DFT results

ScHfTaNbC₄ (space group #10)
functional: r2SCAN
cell volume per atom: 11.7 Å^3/atom

Ge₁₁Si₅O₃₂ (space group #81)
functional: r2SCAN
cell volume per atom: 15.5 Å^3/atom

Li₂MoTe₂ (space group #167)
functional: r2SCAN+rVV10
elastic shear modulus: 16 GPa
elastic modulus (E): 40 GPa

In₂GaAlAs₄ (space group #7)
functional: r2SCAN
cell volume per atom: 25.4 Å^3/atom

NaPt2Au3O6 (space group C2/m), (110) surface
functional: r2SCAN
surface energy γ: 1.08 J m-2

Ag₄Ga₃AlTe₈ (space group #81)
functional: HSE06
theoretical electronic band gap Eg with SOC included: 1.20 eV

Hg₂Ta₂O₇ (space group #15)
functional: r2SCAN
density: 10.12 g/cm3
crystal binding energy relative to isolated atoms: 5.46 eV/atom

LaTaO₄ (lanthanum tantalate) (space group #13)
functional: HSE06, of the electrons alone, at long wavelengths
birefringence Δn: 0.109
optical refractive index: 2.020

Cu₅Sn₄ (space group #5)
functional: r2SCAN
density: 8.33 g/cm3
energy above the convex hull of competing phases: 37 meV per atom
crystal binding energy relative to isolated atoms: 3.58 eV/atom
DOS(EF): 0.33 per eV per atom

BaSrCu₂TeSeF₂ (space group #129)
functional: HSE06
heat of formation: -2.16 eV/atom

YPb₂Ge (space group #63), (010) face
functional: the study of adsorption in HSE06+D4 (starting from r2SCAN's structures)
adsorption energy ΔE_O calculated with HSE06+D4: -0.02 eV

LiCoC4O4 (space group P-43m)
functional: r2SCAN+rVV10
heat of formation: -0.83 eV/atom

PbCu₂O₄ (space group #88)
functional: r2SCAN+U
density: 8.67 g/cm3

K₂HgCd₂Te₄ (space group #72), (021) face
functional: r2SCAN
surface energy γ: 0.21 J m-2

CdSe₃I₂ (space group #2)
functional: HSE06
theoretical smallest direct gap: 2.72 eV

IrGe (space group #62)
functional: r2SCAN
cell volume per atom: 15.6 Å^3/atom
experimental value: volume 15.37 Å³/atom (diffraction)

BaHgSe₂ (space group #29)
functional: r2SCANh
theoretical smallest direct gap: 3.00 eV
density: 6.34 g/cm3
energy above the convex hull of competing phases: 29 meV per atom
experimental value: BaHgSe2 (Pmc21): band gap 1.56 eV (optical diffuse reflectance spectroscopy)

Ta₃W₈N₁₈ (space group #38)
functional: r2SCAN
cell volume per atom: 10.8 Å^3/atom

Bi4Se5S (space group C2/m)
functional: HSE06
theoretical band-gap energy: 0.51 eV

ErGaS₃ (space group #40)
functional: HSE06
remark: 4f levels left out
theoretical band-gap energy: 2.88 eV

Na₂ZnGeO₄ (space group #82), (100) face
functional: r2SCAN
ΔE_ads of undissociated H₂ at the r²SCAN level: -0.11 eV

vacancy-ordered double perovskite cesium hexachlorotellurate
functional: r2SCAN
elastic shear modulus: 7 GPa
elastic modulus (E): 17 GPa

Al₂Se₃ (aluminium selenide) (space group #9)
functional: r2SCAN
incompressibility: 35 GPa

K₁₉InSn(CN₂)₁₁ (space group #1)
functional: r2SCAN+rVV10
cell volume per atom: 18.1 Å^3/atom

Mn₅Ga₂Si (space group #139), (114) face
functional: r2SCAN
workfunction: 4.45 eV

LiMg2InS4 (space group P4/mmm)
functional: r2SCAN
density: 3.44 g/cm3
energy above the convex hull of competing phases: 106 meV per atom
crystal binding energy relative to isolated atoms: 3.70 eV/atom
DOS(EF): 0.13 per eV per atom

Zr₄Os₇Ge₆ (space group #229)
functional: r2SCAN
elastic shear modulus: 135 GPa
elastic modulus (E): 338 GPa

Nb₅WOs₂ (space group #152)
functional: r2SCAN
incompressibility: 252 GPa

SrAu₂SnS₄ (space group #20)
functional: an optimally tuned hybrid (PBE-based, with a spin-orbit correction)
theoretical lowest direct band gap minus fundamental band gap from the optimally tuned hybrid: 0.42 eV

Cu₅Sb₄Te₅ (space group #44)
functional: r2SCAN
density: 6.14 g/cm3
energy above the convex hull of competing phases: -3 meV per atom
crystal binding energy relative to isolated atoms: 3.01 eV/atom
DOS(EF): 0.23 per eV per atom

CsY10O10 (space group I4/mmm)
functional: r2SCAN+rVV10
heat of formation: -3.04 eV/atom

Fe₃Pd (space group #129)
functional: r2SCAN
total magnetic moment per atom: 2.26 μ_B/atom